First-principles data

NbSe3 (space group P21/m) was studied in revTPSS, where its C33 equals 85.6 GPa, its C44 equals 31.9 GPa and its C66 equals 12.9 GPa.

CrAs (space group Pnma) was studied in PBE+U, where its C33 equals 140 GPa, its C44 equals 62.2 GPa and its C66 equals 30.7 GPa.

Within RPBE, dinickel orthosilicate (space group Fd-3m) is found to have a C33 of 290 GPa, a C44 of 82.1 GPa and a C66 of 82.1 GPa. In experiments on it, the C44 is 106 GPa (spinel, single crystal, 298 K).

CuSiO3·H2O (space group R-3) was studied in optB88-vdW, where its C33 equals 158 GPa, its C44 equals 39.0 GPa and its C66 equals 38.5 GPa.

Within DFT-LDA, chalcopyrite copper indium selenide (space group I-42d) is found to have a C33 of 89.4 GPa, a C44 of 34.8 GPa and a C66 of 34.5 GPa.

burnt lime was studied in optB86b-vdW, where its C33 equals 229 GPa, its C44 equals 76.4 GPa and its C66 equals 76.4 GPa. Measurements on it find a C44 of 81 GPa (single crystal, single-crystal ultrasonics).

spinel CdCr2Se4 (space group Fd-3m) was studied in DFT-LDA, where its C33 equals 108 GPa, its C44 equals 34.7 GPa and its C66 equals 34.7 GPa.

B1 calcium monoselenide was studied in vdW-DF3-opt2, where its C33 equals 121 GPa, its C44 equals 27.8 GPa and its C66 equals 27.8 GPa.